DFT results

* EuCuO2 in R-3m: DFT-PBE a-axis length 3.695 Å, c 17.11 Å, ρ 6.094 g/cc, average nearest-neighbor distance 1.949 Å, shortest nearest-neighbor distance 1.807 Å [experimental value: a = 3.632, c = 17.074 Å (powder XRD)]
* antimony selenide (Sb2Se3), two-dimensional structure: WC electron affinity 4.5 eV
* TaVO5(010) surface in P2_1/m, thickness t = 3.7 Å: r2SCANh electron affinity 4.6 eV
* Sn2SiGeO8 in Pmmm: DFT (r2SCAN) bulk elastic modulus 239 GPa
* titanium orthosilicate (TiSiO4) in Cmmm, (100) surface, thickness t = 15.6 Å: DFT-PBE theoretical lowest direct bandgap 1.003 eV
* 6H-silicon carbide: hybrid DFT (HSE06) theoretical widest band gap in the vicinity of the Fermi level 2.922 eV, theoretical HOMO-LUMO gap 2.922 eV [experimental value: band gap = 3.0 eV (6H, indirect)]
* Co4NiCu in Cm: MACE-MPA-0 (machine-learned potential) bulk elastic modulus 181 GPa
* Fe2Co2PtNi7 in Pmm2: PET-OMat-S (machine-learned potential) ΔHf -0.1 eV atom⁻¹
* Fe3CoPdNi in P4mm: SevenNet-0 (machine-learned potential) Voigt–Reuss–Hill shear modulus 45.48 GPa, Young's modulus (Voigt–Reuss–Hill average) 118.9 GPa, C11 171.2 GPa, C12 16.56 GPa, C13 119.2 GPa, C33 224.0 GPa
* alpha-tin monoxide in P4/nmm, two-dimensional structure, 1 ML: optB88-vdW energy of cleavage 0.5 J/m2
* W6Re in P-1, Cr_Re, 1 out of 4: SevenNet-0 (machine-learned potential) substitutional energy 0.1 eV
* nickel (Ni) in Im-3m: DFT (r2SCAN) magnetic moment per atom 0.6 Bohr magnetons per atom [experimental value: Ni (bcc, Im-3m): saturation moment per atom = 0.52 μB (film under 3.5 nm thick on GaAs(001))]
* Ru, (0001) film, about 11 Å thick, with Ir for the outermost Ru: optB88-vdW average DOS within approximately ±0.2 eV of the Fermi level 1.095 states/eV per atom
* CsRbSe in P4/nmm: DFT-PBEsol theoretical lowest direct bandgap 1.822 eV
* InGa3Se3S in P3m1, Pb_In, 1 out of 4: DFT (LDA) (remark: doubtful: it includes the strain energy of another functional's geometry) substitutional energy 1.6 eV
* LiBSe2(11-20) surface in P3m1, thickness t = 7.0 Å: DFT-PBE (remark: doubtful: it includes the strain energy of another functional's geometry) surface energy σ -0.4 J/m2
* RuPtO4 in Cmmm, N_O (next to 1 Pt and 2 Ru), 1 out of 16: DFT-PBEsol average DOS within approximately ±0.4 eV of the Fermi level 0.525 states/eV per atom
* Zn3SeTe2 in P3m1: PBEsol+D3 hole eff. mass (directional harmonic avg.) 0.197 m0, Voigt–Reuss–Hill shear modulus 21.15 GPa, Young's modulus (Voigt–Reuss–Hill average) 56.22 GPa, C11 88.41 GPa, C12 40.55 GPa
* Hf2Ta3NbC6 in Pm, B_C (site 2 of 6), 1 out of 12: DFT (r2SCAN) average DOS within approximately ±0.4 eV of the Fermi level 0.260 states/eV per atom
* MoGeSi(110) surface in I4mm, thickness t = 11.5 Å: DFT (r2SCAN) surface energy σ 2.1 J/m2
* potassium hexafluorotitanate (K2TiF6) in P-3m1, (10-10) surface, thickness t = 14.8 Å: DFT-PBEsol electron affinity 2.5 eV
* Bi3SbSeTe5 in Cm, (010) surface, 8.6 Å film: PBEsol+D3 VBM depth below vacuum 4.6 eV
* B2S2Te in P-3m1, two-dimensional structure, 2 layers thick: PBE+D3(BJ) average nearest-neighbor distance 2.043 Å, distance between the outermost atomic planes 16.05 Å, mean interlayer distance 9.569 Å
* MgAl2O4 spinel in Fd-3m: DFT-PBE ΔHf -3.0 eV atom⁻¹ [experimental value: formation enthalpy = -2299.9 kJ/mol (spinel)]
* L10 NiAu(110) surface, thickness t = 10.4 Å: DFT-PBE surface energy σ 1.3 J/m2
* half-Heusler YNiBi, Bi_i^0, pure-element reservoirs, 24-atom supercell: PET-OMat-S (machine-learned potential) formation enthalpy 4.5 eV
* Li4Zn4AsP3 in P-43m: LAK me* 0.31 m0
* AlGaO3 in P-1, In_Al, 1 out of 6: DFT-PBEsol (remark: doubtful) substitutional energy 4.4 eV
* Cd3SSeTe in Imm2, neutral Cd vacancy (next to 2 S and 2 Se), 30-atom cell: DFT (LDA) theoretical HOMO-LUMO gap 0.000 eV
* low cristobalite (silica), (001) surface, thickness t = 12.4 Å: HSEsol theoretical energy gap 5.4 eV [experimental value: bulk SiO2 (amorphous, fused silica): band gap = 9.0 eV (298 K)]
* CSi3(11-20) surface in P3m1, thickness t = 8.4 Å: Tersoff (force field) surface energy σ 0.8 J/m2
* MgCu2 in Fd-3m, neutral Cu-on-Mg antisite, 24-atom cell: DFT-PBE mean outward relaxation of the nearest neighbours around the defect -0.037 Å, maximum displacement of a host atom from its unrelaxed position 0.129 Å